PBE0-1/3 gives zinc blende ZnSe in F-43m (-3% strain applied along the [001] axis) a calculated smallest direct gap of 3.616 eV. Experimentally, unstrained ZnSe (zincblende, F-43m) has a band gap of 2.7 eV (298 K).

HSE06 predicts that Cd2ZnSe3 in Imm2 has a calculated smallest direct gap of 1.696 eV. Measurements on Cd2ZnSe3 (alloy, P63mc) find a band gap of 1.99 eV (295 K, photoluminescence).

r2SCANh gives GaAl3P2As2 in R3m a calculated smallest direct gap of 2.505 eV.

PBEsol predicts that Mg2CdHgSe4 in Pm (+1% biaxial strain in the (100) plane) has a calculated smallest direct gap of 0.849 eV.

HSE06 predicts that K2NaLiSe2 in P-4m2 (constrained to the K2NaLiS2 lattice) has a calculated smallest direct gap of 3.924 eV.

HSE06 gives MgBeGe2As4 in I-4 a calculated smallest direct gap of 1.539 eV.

mBEEF predicts that In4GaAs5 in I-4 (remark: doubtful: the gap is so narrow that the bands may be crossed or inverted) has a calculated smallest direct gap of 0.105 eV. Experimentally, In0.8Ga0.2As (alloy, zinc blende, F-43m) has a band gap of 0.56 eV (film, 77 K, photoluminescence).

PBEsol predicts that CsYTe2 in P-3m1 has a calculated smallest direct gap of 1.374 eV.

DD-RSH-CAM predicts that Pb2O3 (dilead trioxide) in P21/c (+1% strain applied along the [100] axis) has a calculated smallest direct gap of 2.593 eV.

r²SCAN predicts that MgSiO3 (magnesium metasilicate) in R32 has a calculated smallest direct gap of 6.358 eV. Experiment gives MgSiO3 (enstatite, Pbca) a band gap of 8.8 eV (300 K, normal-incidence specular reflectance).

PBEsol gives NaLi2AcP2 in P-3m1 (-4.5% biaxial strain in the (0001) plane) a calculated smallest direct gap of 0.868 eV.

r2SCANh gives Na2CdBr4 in Cmmm a calculated smallest direct gap of 4.459 eV.

HSE06 gives CaO3 in Aea2 a calculated smallest direct gap of 4.774 eV.

LDA gives CaSe2 in C2/c (constrained to the SrSe2 lattice) a calculated smallest direct gap of 0.271 eV.

r2SCANh predicts that Pb2Sn2ZnTe5 in P3m1 has a calculated smallest direct gap of 1.179 eV.

HSE06 predicts that NaTlInNbTe4 in I222 has a calculated smallest direct gap of 1.549 eV.

LDA gives CsNbO3 (cesium metaniobate) in R3m a calculated smallest direct gap of 3.438 eV.

HSE06 gives Mg5S3SeTe in Imm2 a calculated smallest direct gap of 2.817 eV.

HISS gives RbKTl2Ag4Te4 in C2/m a calculated smallest direct gap of 1.464 eV and a reciprocal of the direction-averaged inverse hole effective mass of 0.501 m₀.

HSE06 predicts that NaCdP in F-43m (constrained to the NaCdAs lattice) has a calculated smallest direct gap of 0.546 eV.

PBEsol gives BeAgAuGeS4 in I-4 a calculated smallest direct gap of 0.268 eV.

HISS predicts that BiSb3S4Te2 in Cm (-1% strain applied along the [010] axis) has a calculated smallest direct gap of 1.056 eV.

B1WC predicts that AgC2N3 (silver(I) dicyanamide) in Pnma (+2% (001) biaxial strain) has a calculated smallest direct gap of 5.104 eV.

PBEsol predicts that Au3NbSeTe3 in R3m has a calculated smallest direct gap of 1.234 eV.